{"compound": "Ag2HgSnTe2Se2", "space_group": "C2", "method": "r²SCAN+rVV10", "E_form [eV atom⁻¹]": -0.20}
{"compound": "Mn5Ge2", "space_group": "#72", "measured": "Mn5Ge2 (κ, low-temperature phase): saturation moment per atom 0.14 μB (100 K, N-type ferrimagnet, compensation point 395 K)", "method": "DFT (r2SCAN)", "net magnetization [Bohr magnetons per atom]": 0.34}
{"compound": "molybdic oxide", "space_group": "#63", "measured": "MoO3 (Pnma): volume 12.68 Å³/atom (293 K, diffraction)", "method": "hybrid DFT (HSE06)", "cell volume per atom [A^3/atom]": 14.2}
{"compound": "Ag2BeSnS4", "space_group": "I-42m", "method": "DFT (r2SCAN)", "E_form [eV atom⁻¹]": -0.51}
{"compound": "MoSb2O6(SO4)2", "space_group": "R-3", "method": "r²SCAN+rVV10", "compression modulus [GPa]": 49}
{"compound": "CsC7Te", "space_group": "#148", "method": "r²SCAN+rVV10", "density [g/cm^3]": 3.31, "formation energy with respect to competing phases [meV atom⁻¹]": 49, "E_coh [eV atom⁻¹]": 6.56, "DOS at EF [per eV per atom]": 0.11}
{"compound": "(10-11)-oriented hexagonal nickel(II) telluride surface", "system": "slab: large", "method": "learned potential, on a structure that it relaxed and DFT didn't", "hydrogen adsorption energy predicted by a machine-learning interatomic potential on a structure optimised by the potential rather than by DFT [eV]": 0.21, "oxygen adsorption energy predicted by a machine-learning interatomic potential on a structure optimised by the potential rather than by DFT [eV]": 1.93, "E_ads(H) − E_ads(O) from an MLIP (MLIP-relaxed structure, no DFT relaxation) [eV]": -1.72}
{"compound": "beryllium silicon nitride", "space_group": "#29", "method": "r²SCAN, without spin-orbit coupling, over all directions", "me* [m₀]": 0.57}
{"compound": "sodium perruthenate", "space_group": "#88", "method": "hybrid DFT (HSE06)", "calculated band gap Eg [eV]": 1.42}
{"compound": "V4Al6Ca5O24", "space_group": "#5", "method": "hybrid DFT (HSE06)", "calculated minimum direct energy gap [eV]": 4.68, "density [g/cm^3]": 3.25, "formation energy with respect to competing phases [meV atom⁻¹]": 99}
{"compound": "lithium indium telluride", "space_group": "#33", "method": "DFT (r2SCAN)", "E_form [eV atom⁻¹]": -0.78}
{"compound": "K2InGaS4", "space_group": "C2/c", "method": "DFT (r2SCAN)", "E_form [eV atom⁻¹]": -1.21}
{"compound": "(221)-oriented Pt5Ni3 surface", "space_group": "#65", "method": "DFT (r2SCAN)", "r²SCAN ΔE_ads(H) [eV]": -0.43, "r²SCAN ΔE_ads(S) [eV]": -1.75, "r2SCAN-calculated ΔΔE_ads(H − S) [eV]": 1.32}
{"compound": "Mg11InSe8S4", "space_group": "P1", "system": "no spin", "method": "HSEsol", "E_form [eV atom⁻¹]": -1.35}
{"compound": "Ca4H8N2", "space_group": "#12", "method": "DD-r²SCANH", "lowest direct band-to-band transition energy minus band gap in DD-r2SCANH [eV]": 0.24}
{"compound": "(001)-oriented BiPbHf surface", "space_group": "#70", "system": "slab: large", "method": "DFT (r2SCAN)", "r²SCAN ΔE_ads(H) [eV]": -0.71, "r²SCAN ΔE_ads(N) [eV]": -1.58, "r2SCAN-calculated ΔΔE_ads(H − N) [eV]": 0.87}
{"compound": "Na7O6P", "space_group": "#33", "method": "DFT-PBEsol", "compression modulus [GPa]": 46}
{"compound": "(011)-oriented TaMg2La2Sr2SbO12 surface", "space_group": "#4", "method": "DFT (r2SCAN)", "surface energy [J m⁻²]": 1.44}
{"compound": "Sc8TlSe3S9", "space_group": "#164", "method": "DFT (r2SCAN)", "compression modulus [GPa]": 29}
{"compound": "W2Mg2Li2O9", "space_group": "#165", "method": "DFT (r2SCAN)", "calculated band gap Eg [eV]": 4.06}
{"compound": "CsAuIn4", "space_group": "P4/nmm", "method": "r²SCAN+rVV10", "net magnetization [Bohr magnetons per atom]": 0.00}
{"compound": "YLaN2", "space_group": "#129", "method": "r²SCAN+rVV10", "E_form [eV atom⁻¹]": -1.76}
{"compound": "(01-15)-oriented SiNH surface", "space_group": "#160", "method": "r²SCAN+rVV10", "surface energy [J m⁻²]": 1.17}
{"compound": "HfBaTe3", "space_group": "#62", "method": "hybrid DFT (HSE06)", "calculated band gap Eg [eV]": 0.35}